* RbAuS2 (Cmcm, no. 63): TPSS formation enthalpy -0.56 eV atom⁻¹
* ordered Cd0.125Hg0.125Zn0.75Te (Cm, no. 8), uniaxially strained by -1.5% along [010]: HSE theoretical direct gap Eg,dir 1.474 eV
* Hg3S2Se (R3m, no. 160), at the lattice parameters of Cd3S2Se: GGA-PBEsol C44 11.42 GPa, Poisson's ratio (Hill) 0.402, polycrystalline P-wave velocity 3.210 km/s, polycrystalline shear wave velocity 1.302 km/s, θD from the mean sound velocity 148.6 K
* Ti2NbTe4 (C2/m, no. 12), (001) in-plane biaxial strain of +0.75%: PET-OMat-S (machine-learned potential) cell volume per atom 24.7 Å^3/atom
* FeGa4 (P4/mmm, no. 123): MS1 DOS within ~0.4 eV of EF 0.424 states/eV per atom, spin polarisation in the vicinity of the Fermi level -4.53 %, maximum atom-resolved spin moment 2.073 μB
* CaCuBi (P63mc): PET-OMat-S (machine-learned potential) θD from the mean sound velocity 228.8 K
* HfTiNbGe (P4mm, no. 99): GGA-PBEsol C13 103.6 GPa, C33 225.6 GPa, C44 74.29 GPa, Poisson's ratio (Hill) 0.334, polycrystalline P-wave velocity 4.743 km/s, polycrystalline shear wave velocity 2.366 km/s
* WPt7 (Fm-3m, no. 225): GGA-PBEsol Poisson's ratio (Hill) 0.366, polycrystalline P-wave velocity 4.417 km/s, polycrystalline shear wave velocity 2.030 km/s, θD from the mean sound velocity 275.7 K
* Mg3HgTeSe3 (Imm2): PBEsol+D3(BJ) directional harmonic mean hole mass ⟨1/mh*⟩⁻¹ 0.328 m₀
* ZnMoN2 (P63/mmc, no. 194): r²SCAN lattice constant a 2.905 Å, c lattice constant 10.69 Å, D_calc 8.046 g/cm³, average nearest-neighbour interatomic distance 2.130 Å
* PbMg2As2O8 (R-3, no. 148), at the lattice parameters of BaMg2As2O8: TASK theoretical electronic band gap 4.95 eV
* U2Fe3Sn (P63/mmc, no. 194): DFT-LDA (remark: doubtful) DOS within ~0.4 eV of EF 1.922 states/eV per atom, spin polarisation in the vicinity of the Fermi level -17.55 %, maximum atom-resolved spin moment 0.970 μB
* Hg2SnS2Te (I4/mmm, no. 139), under 3 GPa: r²SCAN DOS within ~0.2 eV of EF 0.264 states/eV per atom
* Ba3IrO6 (C2/m, no. 12), (010) in-plane biaxial strain of -2.4%: r²SCAN (remark: doubtful: two programs disagree under PBEsol) maximum atom-resolved spin moment 1.648 μB, strain energy 10.67 meV/atom
* Cr2CdC (R3m, no. 160): GGA-PBEsol (remark: without LO-TO splitting) highest-frequency Γ mode without LO–TO splitting 714 cm^-1
* VNb2WSe8 (Pmm2, no. 25): r²SCAN+D3(BJ) DOS within ~0.4 eV of EF 0.311 states/eV per atom, maximum atom-resolved spin moment 1.399 μB
* Nb5Al3C (P63/mcm): r²SCAN lattice constant a 7.833 Å, c lattice constant 5.312 Å, D_calc 6.560 g/cm³, average nearest-neighbour interatomic distance 2.492 Å
* Ca2B2SiO7 (P-421m, no. 113), uniaxially strained by +1% along [100]: GGA-PBEsol strain energy 0.762 meV/atom, uniaxial stress (+ tensile, − compressive) 2.493 GPa
* Al4PAsSb2 (Cm), -3% uniaxial strain along [001]: HSE distance from As to its farthest first-shell neighbor 2.484 Å, strain averaged over the two transverse directions 0.779 %
* LaRu2FeO6 (R3): HSE (remark: doubtful) net magnetization 0.30 μB per atom
* TaV3O8 (R-3, no. 148): GGA-PBEsol softest optical mode frequency at q = 0 (negative if unstable) -207.2 cm^-1
* pentaniobium trisilicide (I4/mcm, no. 140), (110) in-plane biaxial strain of -2.4%: SOGGA DOS within ~0.4 eV of EF 0.426 states/eV per atom
* CdCoSe2 (P-4m2, no. 115): rVV10 (remark: not the ground state) C44 9.08 GPa, maximum atom-resolved spin moment 2.310 μB, Poisson's ratio (Hill) 0.321
* arsenic dioxide (I41/amd, no. 141): GGA-PBEsol cell volume per atom 12.3 Å^3/atom [experiment: AsO2 (Pnma): volume 13.63 Å³/atom (diffraction)]